Q: What does PBE give for a Ga_Sn center in SnSi2Ge3 [P3m1, No. 156] (substituted fraction x = 1/4)?
A: The lattice constant a is 4.055 angstrom, the c lattice constant is 10.11 angstrom, the average distance from the dopant site to its 4 nearest neighbors is 2.467 angstrom and the volumetric strain based on volume per atom is -2.276 %.

Q: What does r2SCAN give for a P_O center (next to 1 Al, 1 Cd and 2 In) in AlInCdO4 [Imma, No. 74] (substituted fraction x = 1/16)?
A: The lattice constant a is 6.011 angstrom, the b-axis lattice constant is 6.424 angstrom, the c lattice constant is 9.164 angstrom, the average distance from the dopant site to its 4 nearest neighbors is 2.413 angstrom and the volumetric strain based on volume per atom is 3.995 %.

Task: estimate the LDA result for a Te_As center in ordered AlP0.75As0.25 [Amm2, No. 38] (biaxial ε_∥ = -1.2% on (001), doping level 1/4).
Answer: lattice constant a 3.838 angstrom, b-axis lattice constant 7.675 angstrom, c lattice constant 11.16 angstrom, average distance from the dopant site to its 4 nearest neighbors 2.623 angstrom and volumetric strain based on volume per atom 0.636 %

Q: What does PBE+D3(BJ) give for AlBNP [R3m, No. 160]?
A: The lattice constant a is 3.152 angstrom and the c lattice constant is 15.85 angstrom.

Task: estimate the PBEsol result for CoNi3O4 [P2/m].
Answer: lattice constant a 5.079 angstrom, b-axis lattice constant 2.876 angstrom and c lattice constant 5.102 angstrom

Task: estimate the PBEsol result for Bi2SrO6 [P-31m, No. 162].
Answer: lattice constant a 5.581 angstrom, c lattice constant 5.345 angstrom, crystallographic density D_x 6.929 g/cm³, average nearest-neighbor distance 2.170 angstrom and mean interatomic distance between bismuth and its 6 nearest neighbouring atoms 2.123 angstrom
Experiment gives it a = 5.541, c = 5.34 Å (diffraction).

Task: estimate the PBEsol result for a Ge_Sb center in antimony [C2/m, No. 12] (12.5% Ge doping, +0.75% biaxial strain in the (11-20) plane).
Answer: lattice constant a 7.527 angstrom, b-axis lattice constant 4.166 angstrom, c lattice constant 4.474 angstrom, average distance from the dopant site to its 6 nearest neighbors 3.044 angstrom and volumetric strain based on volume per atom -3.429 %

Q: What does PBE give for Ba2Sb [I4/mmm]?
A: The lattice constant a is 5.288 angstrom, the c lattice constant is 19.04 angstrom, the crystallographic density D_x is 4.945 g/cm³, the average nearest-neighbor distance is 3.585 angstrom and the shortest interatomic distance is 3.544 angstrom.
When it is measured, a = 5.22, c = 18.46 Å (La2Sb type, X-ray diffraction) and the density is 5.23 g/cm³ (La2Sb type, X-ray diffraction).

Task: estimate the rVV10 result for a Sb_Mo center (site 2 of 2) in ordered Mo0.75W0.25S2 [Imm2, No. 44] (substituted fraction x = 1/6).
Answer: lattice constant a 3.301 angstrom, b-axis lattice constant 24.54 angstrom, c lattice constant 5.720 angstrom, average distance from the dopant site to its 6 nearest neighbors 2.574 angstrom and volumetric strain based on volume per atom 4.070 %

Q: What does PBE+D3(BJ) give for 2H-tungsten diselenide [P63/mmc, No. 194] (biaxially strained by +0.8% in the (0001) plane)?
A: The lattice constant a is 3.307 angstrom and the c lattice constant is 12.75 angstrom.
In the lab, unstrained WSe2 (hexagonal, P63/mmc) shows a = 3.29, c = 12.95 Å.

Q: What does r2SCAN+D3(BJ) give for a Cl_S center (site 3 of 3) in Zr2Hf3S3Se7 [P3m1, No. 156] (substituted fraction x = 1/9)?
A: The lattice constant a is 3.723 angstrom, the c lattice constant is 30.51 angstrom, the average distance from the dopant site to its 3 nearest neighbors is 2.718 angstrom and the volumetric strain based on volume per atom is -0.143 %.

Task: estimate the r2SCAN result for a Si_Ga center in GaInAlPSb2 [P21, No. 4] (substituted fraction x = 1/4).
Answer: lattice constant a 6.097 angstrom, b-axis lattice constant 6.084 angstrom, c lattice constant 9.526 angstrom, average distance from the dopant site to its 4 nearest neighbors 2.624 angstrom and volumetric strain based on volume per atom 0.560 %

Task: estimate the r2SCAN result for NbTiCN [P4/mmm, No. 123].
Answer: lattice constant a 3.098 angstrom and c lattice constant 4.361 angstrom

Task: estimate the r2SCAN result for a Ga_Al center in AlTi2N [P63/mmc, No. 194] (with 25% gallium).
Answer: lattice constant a 2.984 angstrom, c lattice constant 13.55 angstrom, average distance from the dopant site to its 12 nearest neighbors 2.877 angstrom and volumetric strain based on volume per atom -0.285 %

Q: What does PBEsol give for Sc substituting for Hf in C15 HfV2 [Fd-3m] (1 in 8)?
A: The lattice constant a is 7.240 angstrom, the average distance from the dopant site to its 16 nearest neighbors is 3.106 angstrom and the volumetric strain based on volume per atom is 1.075 %.

Task: estimate the PBEsol result for an O_N center in rock salt indium(III) nitride (substituted fraction x = 1/16).
Answer: lattice constant a 4.658 angstrom, average distance from the dopant site to its 6 nearest neighbors 2.371 angstrom and volumetric strain based on volume per atom 1.158 %

Task: estimate the PBE result for rock salt gallium(III) nitride [Fm-3m, No. 225].
Answer: lattice constant a 4.273 angstrom

Task: estimate the PBEsol result for InGaZnO4 [R3m].
Answer: lattice constant a 3.313 angstrom and c lattice constant 25.75 angstrom

Task: estimate the PBE result for a C_N center in Ti2InN [P63/mmc, No. 194] (with 25% carbon).
Answer: lattice constant a 3.122 angstrom, c lattice constant 13.99 angstrom, average distance from the dopant site to its 6 nearest neighbors 2.120 angstrom and volumetric strain based on volume per atom 1.375 %

Q: What does PBEsol give for Ga substituting for Cd in zinc-blende CdTe [F-43m] (1 in 16)?
A: The lattice constant a is 6.498 angstrom, the average distance from the dopant site to its 4 nearest neighbors is 2.776 angstrom and the volumetric strain based on volume per atom is 0.036 %.

Task: estimate the PBEsol result for a Mo_Fe center in L21 AlFe2Mn (substituted fraction x = 1/16) (remark: not the ground state).
Answer: lattice constant a 5.636 angstrom, average distance from the dopant site to its 8 nearest neighbors 2.493 angstrom and volumetric strain based on volume per atom 1.952 %

Q: What does r2SCAN+D3(BJ) give for rhombohedral Bi2Te3 [R-3m]?
A: The lattice constant a is 4.394 angstrom, the c lattice constant is 31.34 angstrom, the crystallographic density D_x is 7.612 g/cm³, the average nearest-neighbor distance is 3.100 angstrom and the mean spacing of neighbouring layers is 10.45 angstrom.
As measured, Bi2Te3 (R-3m) has a = 4.384, c = 30.45 Å (rhombohedral, X-ray powder diffraction) and a density of 7.862 g/cm³ (tellurobismuthite, Bi2Te2S type, 298 K, X-ray diffraction).

Q: What does PBE give for TaRe [Cmmm]?
A: The lattice constant a is 3.196 angstrom, the b-axis lattice constant is 4.589 angstrom and the c lattice constant is 4.470 angstrom.

Q: What does PBEsol give for AgCrS2 [R3m]?
A: The lattice constant a is 3.475 angstrom and the c lattice constant is 19.99 angstrom.
In experiments on AgCrS2 (R3m), a = 3.488, c = 20.414 Å (4 K, diffraction).

Q: What does PBEsol give for a F_N center in titanium mononitride [I4/mmm, No. 139] (biaxial ε_∥ = +0.75% on (001), doping level 1/16)?
A: The lattice constant a is 2.997 angstrom, the c lattice constant is 4.219 angstrom, the average distance from the dopant site to its 6 nearest neighbors is 2.301 angstrom and the volumetric strain based on volume per atom is 0.674 %.

Q: What does PBE give for a Ge_As center (site 2 of 3) in Al8P2As3Sb3 [P3m1, No. 156] (with 16.7% germanium)?
A: The lattice constant a is 4.122 angstrom, the c lattice constant is 27.44 angstrom, the average distance from the dopant site to its 4 nearest neighbors is 2.525 angstrom and the volumetric strain based on volume per atom is 0.126 %.

Task: estimate the PBEsol result for WAlN2 [P3m1].
Answer: lattice constant a 2.971 angstrom, c lattice constant 5.772 angstrom, crystallographic density D_x 8.988 g/cm³, average nearest-neighbor distance 1.894 angstrom and shortest interatomic distance 1.841 angstrom

Q: What does r2SCAN give for a Ga_Cd center in CdPt3 [Pm-3m, No. 221] (substituted fraction x = 1/8)?
A: The lattice constant a is 3.999 angstrom, the average distance from the dopant site to its 12 nearest neighbors is 2.776 angstrom and the volumetric strain based on volume per atom is -0.836 %.

Task: estimate the PBEsol result for Mg substituting for Li (next to 8 Li) in Li3Au [Fm-3m] (1 in 24).
Answer: lattice constant a 6.222 angstrom, average distance from the dopant site to its 8 nearest neighbors 2.765 angstrom and volumetric strain based on volume per atom 0.522 %

Q: What does PBEsol give for Sc3Y2N5 [C2/m, No. 12]?
A: The lattice constant a is 10.85 angstrom, the b-axis lattice constant is 3.279 angstrom and the c lattice constant is 8.043 angstrom.

Q: What does PBEsol give for a Sc_Ge center (6-fold site) in gamma-germanium(IV) nitride (substituted fraction x = 1/12)?
A: The lattice constant a is 8.304 angstrom, the average distance from the dopant site to its 6 nearest neighbors is 2.119 angstrom and the volumetric strain based on volume per atom is 2.053 %.

Task: estimate the PBE+D3(BJ) result for WNbS4 [R3m, No. 160].
Answer: lattice constant a 3.227 angstrom and c lattice constant 35.44 angstrom